Computed values

GGA-PBEsol gives NbHfSi₂ [No. 166] a volume of 17 A^3/atom.
PET-MAD-S 1.6 (machine-learned potential) gives La₂O₂Se (lanthanum oxyselenide) [No. 164] (uniaxial strain ε = +2.25% along [0001]) a volume of 21 A^3/atom. Measurements on unstrained La2O2Se (P-3m1) find a volume of 20.44 Å³/atom (diffraction).
LDA predicts that Heusler InCu₂Ti [No. 225] has a volume of 14 A^3/atom. Experimentally, it has a volume of 15.05 Å³/atom (diffraction).
GGA-PBEsol predicts that AlYN₂ [No. 156] ((0001)-plane biaxial strain: +1.5%) has a volume of 14 A^3/atom.
GGA-PBEsol gives C54 TiSi2 [Fddd] a volume of 14 A^3/atom. In the lab, TiSi2 (Fddd) shows a volume of 14.14 Å³/atom (diffraction).
PET-MAD-S 1.6 (machine-learned potential) predicts that WHfSi [No. 156] has a volume of 18 A^3/atom.
r²SCAN predicts that Li₂O (lithia) [No. 225] ((111)-plane biaxial strain: +2.4%) has a volume of 8 A^3/atom. Experiment gives unstrained Li2O (Fm-3m) a volume of 8.18 Å³/atom (diffraction).
WC gives ScP₂ [No. 191] a volume of 16 A^3/atom.